First-principles data

DFT-PBEsol predicts that Sm2ZnAl in P4/mmm has a vL (polycrystal) of 3.438 km s⁻¹, a transverse acoustic velocity vT in polycrystalline form of 1.985 km s⁻¹ and a Debye temperature (elastic) of 226.8 K.
DFT-r2SCAN predicts that monoclinic ZrScV10 in C2/m has an avg. NN distance at the Sc site (14 neighbors) of 2.921 Å.
GW (G0W0 from r²SCAN) gives monoclinic K2Na2GeO4 in C2/m a calculated band gap Eg of 2.3 eV.
LAK gives trigonal YPd2As2 in P-3m1 (fixed YCu2As2 cell) a density of states N(E) averaged over approximately EF ± 0.2 eV of 0.551 states/eV per atom.
r²SCAN+D3(BJ) predicts that ReTiMoS6 in P3m1 has a crystallographic density Dx of 5.344 g/cm^3, a mean nearest-neighbor separation of 2.401 Å, a length of lattice vector a of 3.246 Å, a c lattice constant of 17.79 Å and an avg. NN distance at the Re site (6 neighbors) of 2.382 Å.
GFN1-xTB (tight binding) gives orthorhombic InAlGa2P4 in Amm2 (remark: without LO-TO splitting) a highest optical phonon frequency at Γ of 361 cm-1.
DFT-r2SCAN gives AuLiF6 in R-3 a crystallographic density Dx of 5.440 g/cm^3, a length of lattice vector a of 4.963 Å, a c lattice constant of 13.65 Å and an avg. NN distance at the Li site (6 neighbors) of 2.020 Å. When it is measured, a = 4.995, c = 13.704 Å.
DFT-HSE06 gives hexagonal Ti2Cd in P63/mmc a total magnetic moment per atom of 0.7 Bohr magnetons per atom.
DFT-r2SCAN predicts that Nb2BAs in P63/mmc has a density of states N(E) averaged over approximately EF ± 0.2 eV of 0.278 states/eV per atom.
TASK gives Ba2LaNbO6 in C2/m (+1% uniaxial strain along [100]) a calculated smallest direct gap of 4.363 eV.
DFT-PBEsol predicts that Mg4TaO5 in I4/m has a ΔEf of -2.2 eV per atom.
DFT-HSE06 predicts that monoclinic SrTiNb2O8 in C2/m (fixed SrGeNb2O8 cell) has a mean nearest-neighbor separation of 1.887 Å and an avg. NN distance at the Ti site (6 neighbors) of 1.941 Å.
r²SCAN+SOC predicts that FrLiCdTeSe in C2221 has an effective mass of electrons of 0.18 m_0.
DFT-PBEsol gives Ti2SnO6 in P-31m a static k value of 49.
DFT-PBEsol gives B19 MoIr in Pmma (biaxially strained by +2% in the (001) plane) a length of lattice vector a of 4.497 Å, a lattice constant b of 2.800 Å, a c lattice constant of 4.739 Å, a crystallographic density Dx of 16.04 g/cm^3, a mean nearest-neighbor separation of 2.739 Å and a shortest Ir nearest-neighbour distance of 2.739 Å. In experiments on MoIr (Pmma), a = 4.429, b = 2.752, c = 4.804 Å (polycrystal, X-ray powder diffraction, on the paper's own axes).
PET-OMat-S (machine-learned potential) predicts that rhombohedral Al4P2AsSb in R3m (external pressure of 2 GPa) has a volume of 23 A^3/atom.